Calculated properties

Q: What does hybrid DFT (HSE06) give for MgZr3 in I4/mmm?
A: The V/N is 22.5 A^3/atom.

Q: What does hybrid DFT (HSE06) give for CdHg3Te4 in Pmm2?
A: The V/N is 35.3 A^3/atom.

Task: estimate the DFT (LDA) result for Ba2Rh2Zn in Immm.
Answer: V/N 22.9 A^3/atom

Q: What does DFT (LDA) give for NbMo7 in Im-3m?
A: The V/N is 15.2 A^3/atom.

Task: estimate the DFT (r2SCAN) result for BeCdSe2 in I-42d.
Answer: V/N 22.2 A^3/atom

Q: What does r2SCAN-L give for PtB in I41/amd?
A: The V/N is 11.2 A^3/atom.
In experiments on PtB (P63/mmc), the volume is 9.91 Å³/atom (diffraction).

Task: estimate the PET-OMat-S (machine-learned potential) result for Ti3ZrC2As2 in P3m1.
Answer: V/N 14.1 A^3/atom

Q: What does hybrid DFT (HSE06) give for FePt2In in P4/mmm (remark: not the ground state)?
A: The V/N is 16.0 A^3/atom.

Task: estimate the PBEsol+D3(BJ) result for zinc-blende GaP in F-43m.
Answer: V/N 20.1 A^3/atom
When GaP (F-43m) is measured, the volume is 20.24 Å³/atom (diffraction).

Q: What does PET-OMAD-S (machine-learned potential) give for Ta3Mo in P4/mmm?
A: The V/N is 17.0 A^3/atom.

Task: estimate the MS2 result for TiAuGa in F-43m.
Answer: V/N 18.3 A^3/atom

Task: estimate the DFT (PBEsol) result for Rb3Cr3Se5S in Cm.
Answer: V/N 23.3 A^3/atom

Task: estimate the LAK result for GeHfO3 in R3m.
Answer: V/N 14.2 A^3/atom

Task: estimate the MACE-MPA-0+D3(BJ) (machine-learned potential) result for Cs2MnF5 in P4/mmm.
Answer: V/N 23.6 A^3/atom

Q: What does DFT (r2SCAN) give for Ga2S2Se in I41md?
A: The V/N is 24.9 A^3/atom.

Task: estimate the PBEsol+D3(BJ) result for Ga5PAs4 in I-4m2.
Answer: V/N 21.5 A^3/atom